Calculations on CdSnF6 (space group Fm-3m) with PBEsol+D3(BJ)-ATM yield a formation energy per atom of -2.35 eV per atom.
With PBEsol, we obtain for SrIrSi (space group P4/nmm) an atomic volume of 23.1 Å^3/atom.
With HSE06, we obtain for ZrGeO4 (space group Pmn2_1) a calculated lowest direct band-gap energy E_dir of 3.780 eV.
Calculations on NbPtAl (space group F-43m) with PBEsol yield a Hill-averaged shear modulus G_H of 78.04 GPa, an E_Hill of 204.5 GPa, a C11 of 261.1 GPa, a C12 of 138.5 GPa, a C44 of 91.70 GPa and an isotropic Poisson ratio (VRH) of 0.310.
With rVV10, we obtain for Sn3TeS3Se2 (space group P3m1) a formation energy per atom of -0.32 eV per atom.
Calculations on VPt2Al (space group Fm-3m) with HSE06 yield a formation energy per atom of -0.93 eV per atom.
Calculations on RbK5P2 (space group P3m1) (ε_biax = -0.75% in the (0001) plane) with Hartree-Fock yield a calculated lowest direct band-gap energy E_dir of 5.216 eV.
Calculations on ZrS2 (space group R-3m) with rVV10 (remark: without LO-TO splitting) yield a maximum zone-center phonon frequency (no LO-TO splitting) of 311 1/cm. In the lab, ZrS2 (1T trigonal, P-3m1) shows a highest zone-centre phonon of 334 cm⁻¹ (300 K, micro-Raman spectroscopy).